Ba<sub>3</sub>Fe<sub>2</sub>HfO<sub>9</sub> (P-3m1) was studied in r²SCAN+U, where its elastic stiffness constant C<sub>11</sub> equals 285 GPa, its elastic stiffness constant C<sub>12</sub> equals 89.3 GPa, its elastic stiffness constant C<sub>13</sub> equals 78.9 GPa, its elastic stiffness constant C<sub>33</sub> equals 297 GPa, its elastic stiffness constant C<sub>44</sub> equals 81.9 GPa and its elastic stiffness constant C<sub>14</sub> equals 17.0 GPa.

Within r²SCAN+rVV10, In<sub>2</sub>ThCl<sub>6</sub> (P2<sub>1</sub>/c) is found to have an electron DOS effective mass of 10 m₀, a conduction band effective density of states N<sub>c</sub> at 300 K of 8.4e+20 cm^-3, an E<sub>CB2</sub> − E<sub>CB1</sub> of 0.00 eV, a hole effective mass of 2.7 m₀, a hole DOS effective mass of 4.9 m₀ and an effective density of states for holes at T = 300 K of 2.7e+20 cm^-3.

BaUTe<sub>6</sub> (P2<sub>1</sub>/c) was studied in r²SCAN+rVV10, where its magnetic moment equals 0.00 Bohr magnetons per atom.

Within r²SCAN, Sr<sub>2</sub>Mg<sub>2</sub>Zn<sub>3</sub> (C2/m) is found to have a formation energy from the elements of -0.11 eV per atom.

Within r²SCAN, Sc3RuIn3Sn2 (P-62m) is found to have a ratio of absorption cross-section to particle volume for a small sphere suspended in water at wavelengths of 400 to 700 nm of 9.0 μm²/μm³ and a ratio of absorption cross-section to particle volume for a small sphere suspended in water at wavelengths of 700 to 1350 nm of 4.1 μm²/μm³.

Within r²SCAN, Sc<sub>4</sub>GaC<sub>2</sub>Sb (P-6m2) is found to have an ε″ (interband, 0.5 eV) of 7.6, an ε″ (interband, 0.75 eV) of 22, an ε″ (interband, 1 eV) of 22, an ε″ (interband, 1.25 eV) of 22, an ε″ (interband, 1.5 eV) of 17 and an ε″ (interband, 2 eV) of 14.

LuAgSn (P-62m) was studied in r²SCAN, where its Fermi-level DOS projected onto Lu 5d orbitals (per eV per Lu atom) equals 0.26, its Fermi-level DOS projected onto Lu 4f orbitals (per eV per Lu atom) equals 0.00, its Fermi-level DOS projected onto Ag 4d orbitals (per eV per Ag atom) equals 0.017, its Fermi-level DOS projected onto Sn 5s orbitals (per eV per Sn atom) equals 0.003 and its Fermi-level DOS projected onto Sn 5p orbitals (per eV per Sn atom) equals 0.085.

CuMg<sub>2</sub>IrO<sub>6</sub> (P1) was studied in HSE06, where its computed electronic band gap equals 1.54 eV.

Within r²SCAN+rVV10, La<sub>4</sub>SbP<sub>2</sub>O (Cmcm) is found to have a Fermi-level DOS projected onto La 5d orbitals (per eV per La atom) of 0.70, a Fermi-level DOS projected onto La 4f orbitals (per eV per La atom) of 0.055, a Fermi-level DOS projected onto Sb 5s orbitals (per eV per Sb atom) of 0.003, a Fermi-level DOS projected onto Sb 5p orbitals (per eV per Sb atom) of 0.060, a Fermi-level DOS projected onto P 3p orbitals (per eV per P atom) of 0.045 and a Fermi-level DOS projected onto O 2p orbitals (per eV per O atom) of 0.058.

Within r²SCAN, Mg3Pd2Ag3 (P-62m) is found to have an ε″ (interband, 0.5 eV) of 103, an ε″ (interband, 0.75 eV) of 35, an ε″ (interband, 1 eV) of 22, an ε″ (interband, 1.25 eV) of 15, an ε″ (interband, 1.5 eV) of 7.5 and an ε″ (interband, 2 eV) of 4.4.

Within r²SCAN+U, In<sub>3</sub>CrO<sub>6</sub> (P2<sub>1</sub>/c) is found to have a mean net atomic charge of In from Bader analysis of 1.94 e, a mean net atomic charge of Cr from Bader analysis of 1.89 e and a mean net atomic charge of O from Bader analysis of -1.29 e.

Within r²SCAN, AgAu10Ga2 (Fmmm) is found to have a maximum ρλ over the transport axes of 21.7 ×10⁻¹⁶ Ω m².

KAcPdO<sub>3</sub> (C2/m) was studied in r²SCAN, where its volume equals 16.8 Å3/atom.

Within r²SCAN, LiAcSbH (P3m1) is found to have a volume of 21.3 Å3/atom.

Within r²SCAN+U, CsVO(PO4) (P212121) is found to have an EFG tensor eigenvalue V<sub>zz</sub> for Cs of -3.54 ×10²¹ V/m², an asymmetry parameter of the electric field gradient at Cs of 0.73, an abs(C<sub>Q</sub>) for Cs of 0.294 MHz, a frequency of the uppermost Cs NQR line of 0.059 MHz, an EFG tensor eigenvalue V<sub>zz</sub> for V of 8.05 ×10²¹ V/m² and an asymmetry parameter of the electric field gradient at V of 0.06.

CoTa2S5 (Cmcm) was studied in r²SCAN+rVV10, where its formation energy from the elements equals -1.03 eV per atom.

Within HSE06, monoclinic HfO2 (P21/c) is found to have a computed smallest direct gap of 5.76 eV, a computed E<sub>g</sub>^SOC of 5.69 eV and a computed min. direct gap (incl. SOC) of 5.76 eV. Experimentally, it has a smallest direct gap of 5.61 eV (monoclinic, powder, 300 K, diffuse reflectance) and a band gap of 6.0 eV (monoclinic, approximate).

double perovskite Ba<sub>2</sub>EuSbO<sub>6</sub> was studied in r²SCAN, where its 5p orbital population per Ba atom (occupied states) equals 5.9, its occupied Ba 5p band centre relative to the VBM equals -11.43 eV, its 5d orbital population per Eu atom (occupied states) equals 1.5, its occupied Eu 5d band centre relative to the VBM equals -3.09 eV, its 4f orbital population per Eu atom (occupied states) equals 6.2 and its occupied Eu 4f band centre relative to the VBM equals -0.96 eV.

TlCuRhCl<sub>6</sub> (C2) was studied in r²SCAN+U+rVV10, where its shortest Cu–Cl distance equals 2.32 Å, its shortest Rh–Cl distance equals 2.33 Å and its shortest Tl–Cl distance equals 3.06 Å.

Cs<sub>2</sub>RbCo<sub>2</sub>F<sub>7</sub> (Imm2) was studied in r²SCAN+U, where its E above hull equals 3 meV atom⁻¹ and its density equals 4.96 g cm⁻³.

Zn<sub>2</sub>SiO<sub>4</sub> (I-42d) was studied in r²SCAN, where its m<sub>h</sub>* (ab plane) equals 4.3 m₀ and its hole effective mass along the c axis equals 8.9 m₀.

Ga<sub>2</sub>Te<sub>2</sub>S (Imm2) was studied in r²SCAN+rVV10, where its rigidity modulus equals 20.3 GPa, its Young's modulus (Y) equals 49.8 GPa, its Poisson's ratio ν equals 0.23, its density equals 5.01 g cm⁻³, its bulk modulus equals 28.7 GPa and its universal elastic anisotropy (A<sub>U</sub>) equals 1.4.

Within r²SCAN, LaRh<sub>2</sub>Ga<sub>2</sub> (I4/mmm) is found to have a volume of 18.8 Å3/atom.

Within r²SCAN, Sr<sub>2</sub>MgHfS<sub>5</sub> (Cmc2<sub>1</sub>) is found to have a mean Bader basin volume V<sub>Bader</sub> of Sr of 18.9 Å³, a mean Bader basin volume V<sub>Bader</sub> of Mg of 6.0 Å³, a mean Bader basin volume V<sub>Bader</sub> of Hf of 12.6 Å³ and a mean Bader basin volume V<sub>Bader</sub> of S of 31.3 Å³.

Within r²SCAN, Zn<sub>6</sub>GaAl<sub>5</sub> (Cmmm) is found to have a 3p orbital population per Al atom (occupied states) of 2.7 and an Al 3p-band center vs. E<sub>F</sub> (occupied states) of -4.50 eV.

WNi<sub>2</sub>Pt (I-4m2) was studied in r²SCAN, where its elastic stiffness constant C<sub>11</sub> equals 362 GPa, its elastic stiffness constant C<sub>12</sub> equals 265 GPa, its elastic stiffness constant C<sub>13</sub> equals 226 GPa, its elastic stiffness constant C<sub>33</sub> equals 430 GPa, its elastic stiffness constant C<sub>44</sub> equals 143 GPa and its elastic stiffness constant C<sub>66</sub> equals 166 GPa.

Rb<sub>3</sub>As<sub>2</sub> (C2/c) was studied in r²SCAN+rVV10, where its density of states at the Fermi level equals 0.68 per eV per atom.

Within r²SCAN, Ti<sub>3</sub>Ni (Cmcm) is found to have a L* of 78, an a* of 2, a CIELAB yellow-blue coordinate b* of -2 and a C* (CIELAB color) of 3.

Within r²SCAN, YCuAl<sub>2</sub> (Cmcm) is found to have an unscreened intraband plasma energy of 5.29 eV, a minimum principal-axis bare plasma energy ħω_p,min of 4.41 eV, a lowest-energy plasmon of 14.05 eV, a plasmonic figure of merit −ε′/ε″ at 633 nm of 0.04, an opaque-surface solar absorptance α<sub>sol</sub> of 40 % and a daylight transmittance of a 10 nm film of 37 %.

Na<sub>2</sub>GdYO<sub>4</sub> (I-4m2) was studied in r²SCAN, where its E above hull equals 2 meV atom⁻¹, its cohesive energy equals 5.71 eV per atom and its density equals 5.34 g cm⁻³.

Ca<sub>2</sub>Ir<sub>3</sub>Ga<sub>9</sub> (C2/c) was studied in r²SCAN, where its Fermi-level DOS projected onto Ca 3d orbitals (per eV per Ca atom) equals 0.37, its Fermi-level DOS projected onto Ir 5d orbitals (per eV per Ir atom) equals 0.38, its Fermi-level DOS projected onto Ga 4s orbitals (per eV per Ga atom) equals 0.036 and its Fermi-level DOS projected onto Ga 4p orbitals (per eV per Ga atom) equals 0.25.

GeSF<sub>2</sub> (Pnna) was studied in HSE06, where its computed electronic band gap equals 4.31 eV.